Computed values

| Formula | Space group | System | observed | Method | V/N [A^3/atom] |
|---|---|---|---|---|---|
| LuLaO<sub>3</sub> | Pnma, No. 62 | +1.6% biaxial strain in the (010) plane | - | MACE-MPA-0 (machine-learned potential) | 15 |
| tetragonal YC2 | I4/mmm | - | volume = 13.95 Å³/atom (diffraction) | r²SCAN | 14 |
| AlMg<sub>7</sub> | P-6m2, No. 187 | - | - | PET-OMAD-S (machine-learned potential) | 21 |
| corundum-type In2O3 | R-3c | +1% biaxial strain in the (10-10) plane | unstrained In2O3 (R-3c): volume = 12.61 Å³/atom (diffraction) | GGA-PBE | 13 |
| ReWS<sub>2</sub>Se<sub>2</sub> | P-3m1, No. 164 | - | - | PBE+D3(BJ) | 18 |
| LiOH | P4/nmm, No. 129 | -2.4% uniaxial strain along [110] | unstrained LiOH (P4/nmm): volume = 9.08 Å³/atom (diffraction) | PET-MAD-S 1.6+D3(BJ) (machine-learned potential) | 8 |
| PbSiGe<sub>2</sub> | P3m1, No. 156 | +0.75% biaxial strain in the (0001) plane | - | GGA-PBE | 27 |
| SnGeSeTe | Pmn2<sub>1</sub>, No. 31 | +2% uniaxial strain along [001] | - | optB88-vdW | 30 |
| PtTiSi | Pnma, No. 62 | -0.8% biaxial strain in the (001) plane | - | PET-OMAD-S (machine-learned potential) | 14 |
| Lu<sub>2</sub>Y<sub>2</sub>La<sub>2</sub>O<sub>9</sub> | P3m1, No. 156 | +2.4% uniaxial strain along [0001] | - | GGA-PBE | 15 |
| 4H-SiC | P6<sub>3</sub>mc, No. 186 | at 10 GPa | SiC (51-layer polytype, R3m) at ambient pressure: volume = 10.34 Å³/atom (diffraction) | GGA-PBE | 10 |
| ZrGeO4 | I-4m2 | at 6 GPa | ZrGeO4 (I41/a) at ambient pressure: volume = 10.41 Å³/atom (diffraction) | GGA-PBE | 12 |
| tetragonal Al<sub>3</sub>Zr | - | - | volume = 17.34 Å³/atom (diffraction) | GGA-PBEsol | 17 |
| AuLi<sub>5</sub>Cl<sub>6</sub> | C2/m, No. 12 | - | - | PET-MAD-S 1.6 (machine-learned potential) | 19 |
| Al<sub>2</sub>GaAs<sub>3</sub> | P3m1, No. 156 | - | - | r²SCAN+D3(BJ) | 23 |
| InCuTe<sub>2</sub> | R3m, No. 160 | -1.6% biaxial strain in the (0001) plane | unstrained InCuTe2 (I-42d): volume = 29.33 Å³/atom (diffraction) | PET-OMAD-S (machine-learned potential) | 29 |
| gamma-AlLiO<sub>2</sub> | - | +0.5% biaxial strain in the (001) plane | unstrained AlLiO2 (P41212): volume = 10.43 Å³/atom (345 K, diffraction) | rigid-ion Morse (force field) | 10 |
| Cu<sub>3</sub>Ba<sub>2</sub>LuO<sub>6</sub> | P4/mmm, No. 123 | +1.6% uniaxial strain along [001] | unstrained Cu3Ba2LuO6 (P4/mmm): volume = 14.55 Å³/atom (diffraction) | PET-OMat-S (machine-learned potential) | 15 |
| zinc-blende FeN | F-43m | +0.8% uniaxial strain along [110] | unstrained FeN (F-43m): volume = 9.99 Å³/atom (diffraction) | GGA-PBEsol | 9 |
| ordered W<sub>0.25</sub>Mo<sub>0.75</sub>S<sub>2</sub> | P-6m2, No. 187 | -0.5% biaxial strain in the (0001) plane | - | PBE+D3(BJ) | 17 |
| SrCsI<sub>3</sub> | Pm-3m, No. 221 | - | - | GGA-PBE | 54 |
| La<sub>2</sub>OSe<sub>2</sub> | P2<sub>1</sub>/c, No. 14 | -0.8% biaxial strain in the (001) plane | - | PET-MAD-S 1.6 (machine-learned potential) | 24 |
| Ti<sub>4</sub>CN<sub>3</sub> | P-3m1, No. 164 | - | - | MACE-MPA-0 (machine-learned potential) | 10 |
| HfSiO4 | I41md | - | HfSiO4 (I41/amd): volume = 10.73 Å³/atom (diffraction) | GGA-PBEsol | 10 |